Pb2SiGe5 [Cm] by PET-OMAD-S (machine-learned potential) → mean atomic volume 26.5 Å^3/atom
YHBrI [P63mc], at 1 GPa by r2SCAN+rVV10 → mean atomic volume 23.5 Å^3/atom
CrCu2S4 [I-42m] by LDA → G_Hill 25.19 GPa, Hill Young's modulus EH 63.45 GPa, elastic stiffness coefficient c11 137.2 GPa, elastic stiffness coefficient c12 24.01 GPa, elastic stiffness coefficient c13 22.00 GPa
Ag8Au3Cu [C2/m] by r2SCAN → D(E) averaged from about 0.4 eV below to about 0.4 eV above EF 0.246 states/eV per atom, largest normal-mode wavenumber at the simulation cell's Brillouin-zone center 171.1 1/cm
GaAl3N2P2 [Pm], +3% uniaxial strain along [001] by r2SCAN → a-axis length 5.632 Å, cell parameter along the b axis 3.440 Å, lattice constant c 6.238 Å, ρ 3.307 g/cm^3, ⟨dNN⟩ 2.040 Å, minimum distance from P to its nearest neighbors 2.290 Å
Mo5Ti [P-1] by EAM (force field) → mean atomic volume 15.9 Å^3/atom
W10AlNb [P-1] by PBEsol → D(E) averaged from about 0.4 eV below to about 0.4 eV above EF 0.537 states/eV per atom, G_Hill 129.7 GPa, Hill Young's modulus EH 337.9 GPa, Voigt-Reuss-Hill Poisson ratio ν_VRH 0.302, polycrystalline longitudinal sound velocity 5.150 km/s, transverse elastic wave velocity in the polycrystal 2.742 km/s
CuYP [P-6m2] by optPBE-vdW → mean atomic volume 17.9 Å^3/atom
Ru4Sr2Si2AsP [Amm2], uniaxial strain ε = -1% along [010] by r2SCAN+D3(BJ) → D(E) averaged from about 0.2 eV below to about 0.2 eV above EF 0.448 states/eV per atom, E_strained − E_unstrained 1.442 meV per atom, uniaxial stress σ (positive in tension) -2.616 GPa
Ba3Sb2O8 [R-3m], biaxially strained by -2.4% in the (0001) plane by PBEsol+D3 → E_strained − E_unstrained 7.456 meV per atom, average in-plane normal stress (+ tensile, − compressive) -3.071 GPa
InMgBr2Cl [P4/mmm] by LDA → lowest zone-centre optic mode frequency (negative when imaginary) -37.13 1/cm
TaWV2S8 [Pmm2], +2.4% biaxial strain in the (010) plane by PBEsol+DMFT → largest screened d-shell local moment in the paramagnetic phase 0.924 Bohr magnetons, maximum equal-time d-shell moment 1.960 Bohr magnetons, quasiparticle mass enhancement 1.656
Co2Yb [Fd-3m], biaxially strained by +3% in the (001) plane by SOGGA (remark: without LO-TO splitting) → highest phonon wavenumber at q = 0 (without LO–TO splitting) 298 1/cm
ZnHgCd4Te6 [P3m1] by Stillinger-Weber (force field) (remark: without LO-TO splitting) → highest phonon wavenumber at q = 0 (without LO–TO splitting) 259 1/cm
KTaO3 [Cmmm] by HSE06 → calculated lowest direct band-gap energy E_dir 3.730 eV; vs lab value: KTaO3 (Pm-3m): smallest direct gap = 4.15 eV (295 K, spectroscopic ellipsometry)
HfLi2Na2O4 [C2/m] by LDA → mean atomic volume 11.4 Å^3/atom
AlSnS2 [R-3m] by PET-OMAD-S (machine-learned potential) → ΔEf -0.80 eV/atom
Ag2AuGaF6 [C2/m] by r2SCAN (remark: doubtful: two programs disagree under PBEsol) → ⟨dNN⟩ 1.989 Å
Nb2CuS6 [P-1] by HSE06 → calculated electronic band gap 0.00 eV
RuGe2 [I4/mcm] by PBEsol → mean atomic volume 15.3 Å^3/atom
Zn3Rh2Ni [P4/mmm] by r2SCAN → (ρλ)_c 13.79 10⁻¹⁶ Ω m²
ZnHg2Be3S6 [P3m1] by SevenNet-l3i5+D3(BJ) (machine-learned potential) → ΔEf -0.66 eV/atom
CuRhZrSc [F-43m], biaxially strained by +0.75% in the (001) plane by PBEsol → lowest zone-centre optic mode frequency (negative when imaginary) 84.84 1/cm
Sc2SnSe2S2 [Cm] by PET-OMat-S (machine-learned potential) → bulk modulus B 47 GPa